Calculated properties

formula  space group  system  theory  remark  result  measured
Au2 La1 Mn1  P4/mmm, tetragonal  -  PBEsol  -  cell length a 3.331 Å; length of lattice vector c 7.216 Å; mass density 12.19 g/cm3; mean NN distance 2.870 Å  -
Ge2 N8 Si1 Sn3  Pm, monoclinic  +1.5% uniaxial strain parallel to [100]  PBE  -  cell length a 8.395 Å; lattice parameter b 3.248 Å; length of lattice vector c 8.293 Å; mass density 5.321 g/cm3; mean NN distance 1.898 Å; shortest bond length from N to its first coordination sphere 1.759 Å  -
cubic mercuric fluoride  -  -  PBEsol  -  cell length a 5.548 Å; mass density 9.278 g/cm3; mean NN distance 2.403 Å; shortest bond length from F to its first coordination sphere 2.403 Å; maximum first-shell F–neighbour separation r_max 2.403 Å  a = 5.54 Å (fluorite type)
Al1 Ga1 In1 N3  P3m1, trigonal  (11-20) biaxial strain, ε = +1.5%  PBE  -  cell length a 3.105 Å; length of lattice vector c 7.723 Å; mass density 6.603 g/cm3; mean NN distance 2.148 Å; shortest bond length from In to its first coordination sphere 2.308 Å; maximum first-shell In–neighbour separation r_max 2.325 Å  -
Au1 Si4  Ccce, orthorhombic  at 2.5 GPa  PBEsol  -  cell length a 5.559 Å; lattice parameter b 10.05 Å; length of lattice vector c 5.599 Å; mass density 6.566 g/cm3; mean NN distance 2.432 Å; shortest bond length from Si to its first coordination sphere 2.401 Å  -
MoAg  Cmmm  -1.5% uniaxial strain along [100]  PBEsol  -  cell length a 3.302 Å; lattice parameter b 4.094 Å; length of lattice vector c 4.666 Å; mass density 10.73 g/cm3; mean NN distance 2.630 Å; shortest bond length from Ag to its first coordination sphere 2.630 Å  -
Al1 La2 Ni1 O6  P4/mmm, tetragonal  at 5 GPa  PBE  -  cell length a 3.804 Å; length of lattice vector c 7.537 Å; mass density 6.996 g/cm3; mean NN distance 2.045 Å; mean distance between the nickel site and the 6 closest atoms 1.897 Å  -
Pb1 S4 Si1 Zn1  R3m, rhombohedral  (0001) biaxial strain, ε = -1.5%  PBE+D3(BJ)  -  cell length a 3.493 Å; length of lattice vector c 43.04 Å; mass density 4.698 g/cm3; mean NN distance 2.403 Å; shortest bond length from Zn to its first coordination sphere 2.228 Å; maximum first-shell Zn–neighbour separation r_max 2.445 Å  -
Al1 Au1 Te2  R-3m, rhombohedral  -  PBE  -  cell length a 4.115 Å; length of lattice vector c 20.12 Å; mass density 8.087 g/cm3; mean NN distance 2.889 Å  -
Sc2InN3  C2/m  -  LDA  -  cell length a 10.54 Å; lattice parameter b 3.185 Å; length of lattice vector c 9.040 Å; mass density 5.997 g/cm3; mean NN distance 2.204 Å; conventional-cell β 115.7 °  -
C1 Pb1 Se1 Ti1  R3m, rhombohedral  (0001) biaxial strain, ε = +0.75%  rev-vdW-DF2  -  cell length a 3.827 Å; length of lattice vector c 23.50 Å; mass density 5.784 g/cm3; mean NN distance 2.165 Å; shortest bond length from Ti to its first coordination sphere 1.849 Å; maximum first-shell Ti–neighbour separation r_max 1.849 Å  -
dicalcium nitride (Ca2N)  R-3m, rhombohedral  at 4.5 GPa  PBE  -  cell length a 3.514 Å; length of lattice vector c 18.18 Å; mass density 2.412 g/cm3; mean NN distance 2.384 Å; shortest bond length from Ca to its first coordination sphere 2.384 Å; maximum first-shell Ca–neighbour separation r_max 2.384 Å  Ca2N (R-3m) at ambient pressure: a = 3.627, c = 18.972 Å (298 K, diffraction)
S6 Sn2 V1  P-3m1, trigonal  -1% uniaxial strain parallel to [11-20]  PBE+D3(BJ)  -  cell length a 3.544 Å; length of lattice vector c 17.05 Å; mass density 4.329 g/cm3; mean NN distance 2.502 Å; shortest bond length from S to its first coordination sphere 2.417 Å; maximum first-shell S–neighbour separation r_max 2.554 Å  -
BST50 (BaSrTi2O6)  P4/mmm, tetragonal  at 3 GPa  PBE  -  cell length a 3.960 Å; length of lattice vector c 7.916 Å; mass density 5.572 g/cm3; mean NN distance 2.131 Å  -
GaAl2P2As  P3m1  -  LDA  -  cell length a 3.888 Å; length of lattice vector c 9.520 Å; mass density 3.472 g/cm3; mean NN distance 2.363 Å  -
Ga1 In1 Se1 Te1  P-3m1, trigonal  (0001) biaxial strain, ε = +1%  PBE+D3(BJ)  -  cell length a 4.085 Å; length of lattice vector c 16.58 Å; mass density 5.419 g/cm3; mean NN distance 2.647 Å; shortest bond length from In to its first coordination sphere 2.625 Å; maximum first-shell In–neighbour separation r_max 2.810 Å  -
Si4 Ti1 V1  Amm2, orthorhombic  -3% uniaxial strain parallel to [001]  PBE  -  cell length a 3.597 Å; lattice parameter b 3.514 Å; length of lattice vector c 12.87 Å; mass density 4.313 g/cm3; mean NN distance 2.495 Å; shortest bond length from Si to its first coordination sphere 2.405 Å  -
Pb1 S3 Si1  R3c, rhombohedral  +1% uniaxial strain parallel to [0001]  PBEsol  -  cell length a 6.583 Å; length of lattice vector c 21.47 Å; mass density 4.098 g/cm3; mean NN distance 2.216 Å; shortest bond length from S to its first coordination sphere 2.047 Å; maximum first-shell S–neighbour separation r_max 2.047 Å  -
zinc metastannate (ZnSnO3)  C2/m, monoclinic  -  PBE+D3(BJ)  -  cell length a 15.21 Å; lattice parameter b 3.201 Å; length of lattice vector c 5.582 Å; mass density 5.673 g/cm3; mean NN distance 1.978 Å; conventional-cell β 90.41 °  -
Hf1 Nb1 Ni2  P4/mmm, tetragonal  at 3 GPa  PBEsol  -  cell length a 3.037 Å; length of lattice vector c 6.265 Å; mass density 11.17 g/cm3; mean NN distance 2.648 Å; shortest bond length from Ni to its first coordination sphere 2.638 Å; maximum first-shell Ni–neighbour separation r_max 3.201 Å  -
Cd1 Ti1  P4/nmm, tetragonal  -  r2SCAN  -  cell length a 2.892 Å; length of lattice vector c 8.972 Å; mass density 7.096 g/cm3; mean NN distance 2.863 Å; minimum pair distance r_min around Cd sites 2.892 Å  a = 2.904, c = 8.954 Å (X-ray powder photographs)
O6 Sn1 Sr2 Zr1  I4/m, tetragonal  -  PBE  -  cell length a 5.791 Å; length of lattice vector c 8.339 Å; mass density 5.715 g/cm3; mean NN distance 2.195 Å  -
Ge1 O6 Si1 Sn1  P2, monoclinic  -  LDA  -  cell length a 5.326 Å; lattice parameter b 5.964 Å; length of lattice vector c 5.451 Å; mass density 3.438 g/cm3; mean NN distance 1.682 Å; conventional-cell β 118.4 °  -
Al6P5As  P3m1  at 1 GPa  PBEsol  -  cell length a 3.876 Å; length of lattice vector c 18.98 Å; mass density 2.633 g/cm3; mean NN distance 2.364 Å; shortest bond length from P to its first coordination sphere 2.357 Å; maximum first-shell P–neighbour separation r_max 2.368 Å  -
chalcopyrite-type LiPN2  -  (001) biaxial strain, ε = -1%  PBE  -  cell length a 4.514 Å; length of lattice vector c 7.403 Å; mass density 2.903 g/cm3; mean NN distance 1.759 Å; shortest bond length from P to its first coordination sphere 1.652 Å; maximum first-shell P–neighbour separation r_max 1.652 Å  unstrained LiPN2 (tetragonal, I-42d): a = 4.566, c = 7.145 Å
NaBiTiSnO6  R3  -  PBEsol  -  cell length a 5.526 Å; length of lattice vector c 13.88 Å; mass density 6.712 g/cm3; mean NN distance 2.055 Å; shortest bond length from Sn to its first coordination sphere 2.029 Å; maximum first-shell Sn–neighbour separation r_max 2.112 Å  -
alpha-silicon nitride  -  -1.2% uniaxial strain parallel to [0001]  PBE  -  cell length a 7.830 Å; length of lattice vector c 5.592 Å; mass density 3.138 g/cm3; mean NN distance 1.735 Å; shortest bond length from Si to its first coordination sphere 1.727 Å; maximum first-shell Si–neighbour separation r_max 1.755 Å  unstrained Si3N4 (α, P31c): a = 7.76, c = 5.62 Å, density 3.2 g/cm³ (300 K)
ZrMo3Fe3Si6  Cmm2  at 5 GPa  PBE  not the ground state  cell length a 5.061 Å; lattice parameter b 8.947 Å; length of lattice vector c 8.065 Å; mass density 6.503 g/cm3; mean NN distance 2.490 Å; shortest bond length from Fe to its first coordination sphere 2.443 Å  -
As3 In4 Sb1  Amm2, orthorhombic  (001) biaxial strain, ε = -3%  PBEsol  -  cell length a 4.253 Å; lattice parameter b 8.514 Å; length of lattice vector c 12.80 Å; mass density 5.773 g/cm3; mean NN distance 2.638 Å; shortest bond length from As to its first coordination sphere 2.604 Å  -
YAl2Si2  P-3m1  at 4 GPa  PBEsol  -  cell length a 4.115 Å; length of lattice vector c 6.401 Å; mass density 3.520 g/cm3; mean NN distance 2.545 Å; shortest bond length from Al to its first coordination sphere 2.461 Å; maximum first-shell Al–neighbour separation r_max 2.493 Å  YAl2Si2 (P-3m1) at ambient pressure: a = 4.195, c = 6.581 Å (diffraction)
Al4 Cu1 Rh1  P4/mmm, tetragonal  at 3 GPa  PBEsol  -  cell length a 4.197 Å; length of lattice vector c 5.426 Å; mass density 4.767 g/cm3; mean NN distance 2.498 Å; shortest bond length from Al to its first coordination sphere 2.497 Å; maximum first-shell Al–neighbour separation r_max 2.968 Å  -
Si2 Sn2 Sr1  P-3m1, trigonal  +1.5% uniaxial strain parallel to [0001]  PBE  -  cell length a 4.743 Å; length of lattice vector c 7.088 Å; mass density 4.583 g/cm3; mean NN distance 2.845 Å; shortest bond length from Sn to its first coordination sphere 2.727 Å; maximum first-shell Sn–neighbour separation r_max 2.808 Å  -